Calculated properties

compound & space group & case & functional & theoretical band-gap energy [eV] & experiment \\
\hline
HgI & #139 & -1% isotropic strain within the (001) plane & rev-vdW-DF2 & 1.03 & HgI (I4/mmm): band gap = 2.37 eV (at 300 K, by optical absorption, on a single crystal) \\
Nb₄Co₃PtSi₈ & #121 & - & r2SCAN meta-GGA & 0.00 & - \\
cubic perovskite SnTiO₃ & - & starting from the Pm-3m structure & AM05 & 0.99 & SnTiO3 (R-3): band gap = 1.82 eV (powder, diffuse reflectance) \\
Cs₂NiTeO₆ & #164 & pressurized to 12 GPa & GW (G₀W₀@r²SCAN) & 3.91 & - \\
Pd₄Ni & #139 & - & HSE06 hybrid DFT & 0.00 & - \\
ordered MnHgSe₀.₅Te₁.₅ & #156 & - & r2SCAN meta-GGA & 0.00 & - \\
Pb₄HgSe₅ & #166 & - & HSE06 hybrid DFT & 0.84 & - \\
SrPbHf2O6 & Pmma & Pmma order with 33% unlike pairs & HSE06 hybrid DFT & 4.68 & - \\
Nb₂Ti₃Cu₄ & #164 & constrained to the Nb₂Ti₃Mo₄ lattice & HSE06 hybrid DFT & 0.00 & - \\
Ba3Sc4O9 & R-3 & - & LMBJ & 4.91 & - \\
Ba3ZnSe4 & R-3c & - & B1WC & 2.71 & - \\
ordered Al₀.₅Ga₀.₅ & #166 & -1.5% (0001) biaxial strain, out-of-plane dimension fixed & DFT-LDA & 0.00 & - \\